Computed values

According to RPBE+D3, perovskite CsCdF3 has a calculated electronic band gap of 3.53 eV.
According to HSE06, cubic SrRuO3 (at 10 GPa) has a calculated electronic band gap of 0.00 eV. As measured, SrRuO3 (Pnma) at ambient pressure has a band gap of 0 eV (a metal, no gap).
According to HSE06@PBE, LaY5Al2O12 (Cm) (applied [001]–[010] shear of +1.12%) has a calculated electronic band gap of 6.09 eV.
At the AM05 level, HgV2P4O14 (P-1) (-3% biaxial strain in the (010) plane, other dimensions held) shows a calculated electronic band gap of 0.00 eV.
At the PBEsol level, InP2N3 (Cm) shows a calculated electronic band gap of 0.42 eV.
According to r2SCANh, layered LiCoO2 (ε_[0001] = +1.5%, uniaxial) has a calculated electronic band gap of 3.29 eV.
According to HSE06@PBE, beta-Si3N4 (P6_3/m) (P63 before optimization) has a calculated electronic band gap of 5.79 eV. Experimentally, Si3N4 (amorphous) has a band gap of 5.0 eV (298 K).
According to revPBE, AgAu2 (Immm) (-3% biaxial strain in the (001) plane) has a calculated electronic band gap of 0.00 eV.
According to PBEsol, CdZnW2O8 (P2) has a calculated electronic band gap of 2.89 eV.
According to r²SCAN, alpha-LiGaO2 (ε_[11-20] = -1.2%, uniaxial) has a calculated electronic band gap of 4.86 eV. Measurements on unstrained LiGaO2 (Pna21) find a band gap of 5.6 eV (powder, optical band gap).
According to r²SCAN, W2Ta2STe7 (Cm) has a calculated electronic band gap of 0.00 eV.
According to PBE+D3(BJ), As2Sr2CaCu2O8 (I4/mmm) has a calculated electronic band gap of 0.00 eV.
According to PBE0@PBE, wurtzite AlP (P6_3mc) (-1.2% equibiaxial strain in (11-20)) has a calculated electronic band gap of 3.08 eV. When unstrained AlP (F-43m) is measured, the band gap is 2.52 eV.
At the rVV10 level, Ge2SiC (P-6m2) (at 2 GPa) shows a calculated electronic band gap of 0.00 eV.
According to HSE06, Al2PSb (R3m) (at 4 GPa) has a calculated electronic band gap of 0.96 eV.
At the PBE+D2 level, B1 LiCl (+0.8% equibiaxial strain in (110)) shows a calculated electronic band gap of 6.46 eV. When unstrained LiCl (NaCl structure, Fm-3m) is measured, the band gap is 9.4 eV.
At the vdW-DF-cx level, Ni4SiGe3 (Pmn2_1) (ε_[001] = +1%, uniaxial) shows a calculated electronic band gap of 0.00 eV.
At the HSEsol level, ε-FeSi (remark: doubtful: the step to a band edge, which was taken from another method's bands, may not hold here) shows a calculated electronic band gap of 1.37 eV. Measurements on it find a band gap of 0.05 eV (B20, at low temperature, approximate).
According to PBEsol, TiW2NbSi4 (Pmm2) (ε_[100] = +2.4%, uniaxial) has a calculated electronic band gap of 0.00 eV.
At the HSE06@PBE level, Mg2ZnO3 (P-3m1) shows a calculated electronic band gap of 4.97 eV.
According to PBE+D3(BJ), NiPS3 (C2/m) (+1% equibiaxial strain in (001)) has a calculated electronic band gap of 0.46 eV. Measurements on unstrained NiPS3 (monoclinic layered, C2/m) find a band gap of 1.8 eV (single crystal, spectroscopic ellipsometry).
According to HSE06@PBE, Ga3AlP4 (Amm2) has a calculated electronic band gap of 2.26 eV.
At the HSE06@PBE level, Zn3Bi2S2Cl8 (C2/m) shows a calculated electronic band gap of 3.71 eV.
According to rev-vdW-DF2, PbSiP2 (R3m) has a calculated electronic band gap of 0.18 eV.